Ge2SnSiO8 (space group Pm) by DFT-PBEsol → volume 9.7 Å³/atom
KNaSe (space group F-43m) by SevenNet-l3i5+D3(BJ) (machine-learned potential) → volume 31.3 Å³/atom [measured: KNaSe (Pnma): volume = 28.00 Å³/atom (diffraction)]
hcp elemental lithium by MEAM (force field) → volume 21.3 Å³/atom [measured: volume = 21.34 Å³/atom (78 K, diffraction)]
Al$_{2}$InGa$_{3}$Sb$_{6}$ (space group P31m) by MACE-MPA-0 (machine-learned potential) → volume 30.8 Å³/atom
Bi2Sb2Se3Te3 (space group Cm) by PBE+D3(BJ) → volume 30.3 Å³/atom
rhenium (Re) (space group P6$_{3}$/mmc) by DFT-PBE → volume 14.9 Å³/atom
CSi5 (space group C2/m) by DFT-PBEsol → volume 16.4 Å³/atom
Y2O3 (space group Pbcn) by DFT-r2SCAN → volume 14.1 Å³/atom [measured: Y2O3 (Ia-3): volume = 14.81 Å³/atom (diffraction)]
As$_{4}$S$_{4}$TeSe (space group Imm2) by PBEsol+D3 (remark: doubtful: it relaxed to a cell whose proportions differ from the given one's by over 8%) → volume 23.6 Å³/atom
GeBi2Te4 (space group R-3m) by DFT (LDA) → volume 31.0 Å³/atom [measured: volume = 29.61 Å³/atom (diffraction)]
HfZrTi$_{6}$N$_{8}$ (space group Amm2) by GFN1-xTB (tight binding) → volume 9.4 Å³/atom
Y$_{2}$HfSiO$_{7}$ (space group Cm) by MACE-MPA-0 (machine-learned potential) → volume 14.9 Å³/atom
ZrMo$_{2}$S$_{6}$ (space group Cm) by PBE+D3(BJ) → volume 18.3 Å³/atom
Sc2Ge2Se5 (space group P-3m1) by rVV10 → volume 24.4 Å³/atom
Ti2TaVSi4 (space group Pmmm) by AM05 → volume 14.0 Å³/atom
BST 50/50 (BaSrTi$_{2}$O$_{6}$) (space group P4/mmm) by DFT-PBEsol → volume 12.2 Å³/atom
muriate of potash (KCl) by DFT (LDA) → volume 27.8 Å³/atom [measured: volume = 30.94 Å³/atom (diffraction)]
caesium hexafluorobismuthate (CsBiF$_{6}$) (space group R-3) by SevenNet-l3i5 (machine-learned potential) → volume 20.6 Å³/atom [measured: volume = 18.78 Å³/atom (diffraction)]
SnSi$_{2}$GeO$_{8}$ (space group C2) by DFT-PBEsol → volume 15.4 Å³/atom
PtZn (space group C2/m) by DFT-PBE → volume 14.6 Å³/atom [measured: PtZn (P4/mmm): volume = 14.40 Å³/atom (diffraction)]
HfZrV2S8 (space group P1) by DFT-PBEsol → volume 17.4 Å³/atom
half-Heusler ZrCoBi by PET-OMat-S (machine-learned potential) → volume 20.1 Å³/atom
milotaite (PdSbSe) by DFT-r2SCAN → volume 21.7 Å³/atom [measured: volume = 21.02 Å³/atom (diffraction)]
Zn$_{3}$CdO$_{4}$ (space group Pm-3m) by DFT-PBEsol → volume 10.7 Å³/atom
Mg3Ag5 (space group C222) by DFT-PBEsol → volume 17.3 Å³/atom
Mg$_{2}$AlIn$_{3}$S$_{8}$ (space group R-3m) by PET-OMAD-S (machine-learned potential) → volume 21.3 Å³/atom
AlIn3Ga2Sb6 (space group P1) by DFT-PBE → volume 33.1 Å³/atom
In$_{6}$Se$_{5}$S (space group Cm) by MACE-MPA-0+D3(BJ) (machine-learned potential) → volume 29.7 Å³/atom
tungsten sulfide selenide (WSeS) (space group C2/m) by r2SCAN+D3(BJ) → volume 19.3 Å³/atom
Ga$_{2}$TeSe (space group P-3m1) by PBE+D3(BJ) → volume 27.1 Å³/atom
R8 elemental silicon by DFT-PBE → volume 18.3 Å³/atom [measured: Si (Fd-3m): volume = 20.02 Å³/atom (298 K, diffraction)]
lonsdaleite (carbon) (space group P6$_{3}$/mmc) by DFT-PBEsol → volume 5.6 Å³/atom [measured: volume = 5.56 Å³/atom (diffraction)]